Calculations on a sheet of Cu2TeS2Se2 (Fmm2) (2 layers) with PBE+D3(BJ) (remark: doubtful) yield an electron affinity of 5.27 eV.
Calculations on a Sr₂ZrTiO₆(1 0 0) slab (I4/m) (film thickness 5.6 Å) with DFT (PBE) yield an ionization energy of 4.98 eV.
With DFT-LDA, we obtain for Rh (rhodium) a density of states within about 0.4 eV of the Fermi level of 1.339 states/eV per atom.
Calculations on YAlSi (Cmcm) with DFT (PBE) (remark: doubtful: it includes the strain energy of another functional's geometry) yield an energy of formation of -0.64 eV/atom.
Calculations on a neutral Ge-on-Zn antisite (site 1 of 2) in Zn2GeSiN4 (Pc) (32-atom cell) with PBE0@PBE (remark: doubtful) yield a theoretical widest gap near the Fermi level of 2.542 eV.
With DFT (PBEsol), we obtain for barium replacing potassium (Ba(K)) in KLiTe (P4/nmm) (1 out of 8) a lattice constant a of 4.786 Å, a lattice constant c of 7.662 Å, a mean distance from the doped site to its 9 nearest neighbours of 3.519 Å and a change in volume per atom of 0.691 %.
Calculations on a MgZnO₂(0 1 0) slab (Pmc2₁) (film thickness 5.6 Å) with r2SCAN+rVV10 yield an ionization energy of 5.37 eV.
Calculations on the (010) surface of H-LaBO3 (P21/m) (10.3 Å film) with DFT (PBE) yield a surface energy of 0.97 J/m2.
Calculations on a neutral oxygen self-interstitial (Oᵢ) in MgZnSiO₄ (Imma) (28 atoms/cell) with DFT (PBEsol) yield a theoretical widest gap near the Fermi level of 2.988 eV and a theoretical gap between filled and empty levels of 2.988 eV.
Calculations on an AuCuAl₄(1 1 0) slab (Cmme) (film thickness 6.6 Å) with r2SCAN meta-GGA yield a work function of 4.60 eV.
In experiments on Si (Fd-3m), the shear modulus is 66.2 GPa, the Young's modulus is 160 GPa (diamond), the C11 is 165.7 GPa (cubic, single crystal), the C12 is 63.9 GPa (diamond, single crystal, pure), the C44 is 79.5 GPa (diamond cubic, single crystal, 300 K, picosecond acoustics phonon imaging) and the Poisson's ratio is 0.27 (298 K). Calculations on Si (silicon) with revPBE yield a shear modulus (Hill average) of 61.92 GPa, a Young's modulus (Hill average) of 149.8 GPa, an elastic constant C11 of 149.9 GPa, an elastic constant C12 of 53.84 GPa, an elastic constant C44 of 73.40 GPa and a Poisson's ratio (Hill average) of 0.209.
Calculations on a film, in (110) orientation, of PdNi₃ (parent-cubic {111} orientation, with a thickness of about 8 Å) with DFT (PBE) yield a net moment of 0.61 μB/atom.